DFT results

| crystal | symmetry | case | measured | theory | remark | result |
|---|---|---|---|---|---|---|
| Y<sub>2</sub>AuPd<sub>3</sub> | P4mm, no. 99 | - | - | hybrid DFT (HSE06) | - | calculated band gap E<sub>g</sub> 0.00 eV |
| In4Ga2AlP7 | R3m | +0.5% uniaxial strain along [1-100] | - | DFT-PBEsol | - | conduction-band effective mass 0.09 m_e |
| Sb2O2Se | Immm | - | - | hybrid DFT (HSE06) | doubtful | calculated band gap E<sub>g</sub> 0.24 eV |
| RuCo<sub>4</sub>Ni<sub>3</sub> | C2/m, no. 12 | - | - | DFT-PBEsol | - | D(E) averaged from about 0.2 eV below to about 0.2 eV above E<sub>F</sub> 1.334 states/eV per atom; DOS spin polarization near E<sub>F</sub> -38.82 %; largest single-site spin moment (m<sub>max</sub>) 1.677 μB |
| ZrWCSi | R3m, no. 160 | - | - | LAK | - | D(E) averaged from about 0.2 eV below to about 0.2 eV above E<sub>F</sub> 0.224 states/eV per atom; ⟨v<sub>F</sub>⟩ 3.314 10⁵ m/s |
| MgFePdPt | Pmm2, no. 25 | - | - | PET-OMat-S (machine-learned potential) | - | arithmetic mean of the Voigt and Reuss shear moduli 55.77 GPa; Hill-averaged Young's modulus 147.6 GPa; highest Γ-point phonon frequency of the simulation cell 356.3 1/cm; ΔE relative to the Pmmm configuration -2.409 meV per atom; VRH Poisson's ratio 0.323; longitudinal wave velocity of the polycrystalline aggregate 4.501 km s⁻¹ |
| CeNi<sub>2</sub>P<sub>2</sub> | I4/mmm, no. 139 | under biaxial strain of +0.8% in the (100) plane | - | DFT (r2SCAN) | - | average volume per atom 14.6 Å³ per atom |
| WRu<sub>3</sub> | Pm-3m, no. 221 | - | - | GAM | - | average volume per atom 14.2 Å³ per atom |
| Rb2SrSn2S4 | C2/m | +2% biaxial strain in the (001) plane | - | DFT-PBEsol | - | conduction-band effective mass 0.41 m_e |
| Cu2HgSnS4 | I-42m | -3% biaxial strain in the (001) plane | - | DFT (r2SCAN) | - | average volume per atom 20.9 Å³ per atom |
| Ge<sub>3</sub>Si<sub>3</sub>C<sub>2</sub> | Pmm2, no. 25 | - | - | DFT (LDA) | - | spectral reflectance at 589 nm 36.90 %; real part of the complex refractive index at 589 nm 4.038; imaginary refractive index (589 nm) 0.465; real part of the complex refractive index at 193 nm 1.316; imaginary refractive index (193 nm) 2.840 |
| TaPt<sub>2</sub>Al<sub>5</sub> | I4/mmm, no. 139 | in the unit cell of TaNi<sub>2</sub>Al<sub>5</sub> | - | AM05 | - | calculated band gap E<sub>g</sub> 0.00 eV |
| Ti2SnZrS8 | P3m1 | - | - | rev-vdW-DF2 | doubtful: the gap is so narrow that the bands may be inverted | conduction-band effective mass 0.74 m_e |
| SnGe<sub>2</sub>SiSe<sub>8</sub> | P-4, no. 81 | under biaxial strain of +1% in the (100) plane | - | HSE12 | - | calculated band gap E<sub>g</sub> 3.02 eV |
| Cu<sub>2</sub>AlInO<sub>4</sub> | R-3m, no. 166 | - | - | DFT-PBEsol | - | conduction-band effective mass 0.64 m_e |
| CoRu<sub>5</sub>Sn<sub>6</sub> | C2/m, no. 12 | under biaxial strain of +1.2% in the (001) plane | - | DFT-PBEsol | - | D(E) averaged from about 0.4 eV below to about 0.4 eV above E<sub>F</sub> 1.105 states/eV per atom; DOS spin polarization near E<sub>F</sub> -23.40 %; largest single-site spin moment (m<sub>max</sub>) 1.144 μB; E<sub>strain</sub> 2.934 meV per atom; average of the two in-plane principal stresses (tension taken as positive) 1.937 GPa |
| MnPd<sub>8</sub> | I4/mmm, no. 139 | under biaxial strain of -0.5% in the (110) plane | - | DFT-PBEsol | - | magnetic moment 0.57 Bohr magnetons per atom |
| Mg<sub>2</sub>AsN<sub>3</sub> | Cmc2<sub>1</sub>, no. 36 | +3.38% [100]/[001] shear strain | - | HLE17 | - | strong-absorption onset (α = 10 μm⁻¹) 4.369 eV; spectral reflectance at 589 nm 13.20 %; real part of the complex refractive index at 589 nm 2.141; imaginary refractive index (589 nm) 0.000; real part of the complex refractive index at 193 nm 2.626; imaginary refractive index (193 nm) 0.715 |
| Mg2Cd2ZnTe5 | Imm2 | - | - | DFT (r2SCAN) | - | crystallographic density D<sub>x</sub> 4.879 g/cc; average distance from each atom to its closest neighbor 2.765 Å; length of lattice vector a 4.540 Å; lattice parameter b 4.547 Å; lattice parameter c 32.21 Å; ⟨d⟩ from the Te site to its 4 NNs 2.786 Å |
| GeBi<sub>6</sub>Te<sub>10</sub> | R-3m, no. 166 | - | - | DFT (LDA) | - | calculated minimum direct band gap 0.519 eV |
| PdSe2 | Pa-3 | - | PdSe2 (Pbca): volume 21.20 Å³/atom (diffraction) | TM | - | average volume per atom 19.7 Å³ per atom |
| Ni<sub>4</sub>Pt<sub>4</sub>Cu | I4/mmm, no. 139 | under biaxial strain of +3% in the (110) plane | - | DFT-PBEsol | - | length of lattice vector a 7.876 Å; lattice parameter c 3.779 Å; crystallographic density D<sub>x</sub> 15.32 g/cc; average distance from each atom to its closest neighbor 2.561 Å; minimum distance from Cu to its nearest neighbors 2.597 Å; longest Cu–X distance (X = first-shell neighbor) 2.721 Å |
| HgO | P3<sub>2</sub>21, no. 154 | +2% uniaxial deformation along [11-20] | - | HSE06+D3 | doubtful: two programs disagree under rev-vdW-DF2 | calculated minimum direct band gap 2.840 eV |
| InSbSnTe<sub>4</sub> | - | nanosheet | - | DFT-PBEsol | doubtful | VBM depth below vacuum 4.72 eV |
| Mg<sub>3</sub>ZnHg<sub>2</sub>S<sub>4</sub>Se<sub>2</sub> | P1, no. 1 | - | - | DFT-PBEsol | - | reciprocal of the direction-averaged inverse hole effective mass 0.423 m_e |
| NbWAu8 | P4/m | - | - | MACE-MPA-0 (machine-learned potential) | - | average volume per atom 17.5 Å³ per atom |
| CsAgS<sub>3</sub> | C2/c, no. 15 | under biaxial strain of +2% in the (001) plane | - | hybrid DFT (HSE06) | - | length of lattice vector a 6.344 Å; lattice parameter b 14.05 Å; lattice parameter c 7.614 Å; crystallographic density D<sub>x</sub> 3.541 g/cc; average distance from each atom to its closest neighbor 2.425 Å; minimum distance from Ag to its nearest neighbors 2.369 Å |
| Sn | P4<sub>3</sub>2<sub>1</sub>2, no. 96 | - | Sn (α (gray tin), Fd-3m): band gap 0.0 eV (zero-gap) | DFT (r2SCAN) | - | calculated band gap E<sub>g</sub> 0.32 eV |
| ZrRuSi | P-62m | - | - | DFT (LDA) | - | D(E) averaged from about 0.2 eV below to about 0.2 eV above E<sub>F</sub> 0.459 states/eV per atom |
| C<sub>6</sub>H<sub>2</sub>Br<sub>2</sub>N<sub>2</sub>O | P2<sub>1</sub>2<sub>1</sub>2<sub>1</sub>, no. 19 | external pressure of 3 GPa | - | BLYP+D3(BJ) | - | conduction-band effective mass 3.53 m_e |
| CoAg<sub>3</sub>C<sub>6</sub>N<sub>6</sub> | P-31m, no. 162 | - | - | revTPSS | - | reciprocal of the direction-averaged inverse hole effective mass 1.110 m_e |
| PbHg2Zn2Se5 | R3m | - | - | DFT (r2SCAN) | - | formation enthalpy -0.48 eV per atom |